Q: What does HSE06 give for zincblende BeSe (F-43m, #216)?
A: The calculated widest DOS gap near the Fermi level E_F is 3.538 eV and the calculated energy separation between the highest filled and lowest empty states is 3.538 eV.
In experiments on it, the band gap is 4.0 eV.

Task: estimate the optB88-vdW result for a neutral Se-on-W antisite defect in MoWS2Se2 (P3m1, #156) (24 atoms per supercell).
Answer: calculated widest DOS gap near the Fermi level E_F 0.357 eV and calculated energy separation between the highest filled and lowest empty states 0.000 eV
As measured, MoWS2Se2 (alloy, P63/mmc) has an optical gap of 1.74 eV (nanostructure, UV-Vis absorbance).

Q: What does HSEsol give for Cd incorporated on the In sublattice in Al2GaInO6 (Cm, #8) (25% Cd substitution)?
A: The calculated widest DOS gap near the Fermi level E_F is 3.307 eV, the calculated energy separation between the highest filled and lowest empty states is 0.375 eV, the total spin magnetic moment of the cell is 1 μB and the largest atomic spin magnetic moment is 0.246 μB.

Task: estimate the r²SCAN+D3(BJ) result for neutral H at an interstitial site in AlGa3N4 (Cm, #8) (32 atoms per supercell).
Answer: calculated widest DOS gap near the Fermi level E_F 2.726 eV and calculated energy separation between the highest filled and lowest empty states 0.000 eV
Measurements on Al0.25Ga0.75N (alloy, amorphous) find an optical gap of 4.1 eV (film, from transmission cutoff near 300 nm, UV-visible transmission).

Q: What does PBEsol+D3 give for In2O3 (R3m, #160)?
A: The calculated widest DOS gap near the Fermi level E_F is 0.453 eV and the calculated energy separation between the highest filled and lowest empty states is 0.453 eV.
Measurements on In2O3 (Ia-3) find a band gap of 2.7 eV (300 K, indirect).

Q: What does PBE give for a neutral Li vacancy in LiSbTe2 (R-3m) (under -1% of biaxial strain in the (0001) plane (on the ordered crystal's own axes), 28-atom cell)?
A: The calculated widest DOS gap near the Fermi level E_F is 0.808 eV and the calculated energy separation between the highest filled and lowest empty states is 0.000 eV.

Task: estimate the HSE06 result for Fe incorporated on the Ni sublattice in ilmenite-type TiNiO3 (12.5% Fe substitution) (remark: not the ground state; doubtful).
Answer: calculated widest DOS gap near the Fermi level E_F 1.922 eV

Q: What does r2SCAN give for Al2AsSb (R3m, #160)?
A: The calculated widest DOS gap near the Fermi level E_F is 0.785 eV and the calculated energy separation between the highest filled and lowest empty states is 0.785 eV.

Task: estimate the PBE result for neutral F at an interstitial site in HfSiC2 (R3m, #160) (28 atoms per supercell).
Answer: calculated widest DOS gap near the Fermi level E_F 1.330 eV and calculated energy separation between the highest filled and lowest empty states 0.000 eV

Task: estimate the PBE+D3 result for a neutral S-on-Sb antisite defect (next to 2 S and 4 Te) in a sheet of Sb4S3Te3 (20 atoms per supercell).
Answer: calculated widest DOS gap near the Fermi level E_F 1.041 eV and calculated energy separation between the highest filled and lowest empty states 0.000 eV

Q: What does PBE0@PBE give for a neutral In vacancy in InBaBO3F2 (P-62c, #190) (48 atoms per supercell)?
A: The calculated widest DOS gap near the Fermi level E_F is 3.280 eV, the calculated energy separation between the highest filled and lowest empty states is 2.406 eV, the total spin magnetic moment of the cell is 2.984 μB and the largest atomic spin magnetic moment is 0.368 μB.

Task: estimate the mBJ result for C substituting for N (site 2 of 2) in BN (P-6m2) (1 in 18).
Answer: calculated widest DOS gap near the Fermi level E_F 2.869 eV and calculated energy separation between the highest filled and lowest empty states 2.449 eV
Experiment gives undoped BN (P-6m2) an optical gap of 6.04 eV (deep-UV cryogenic micro-photoluminescence of the exciton).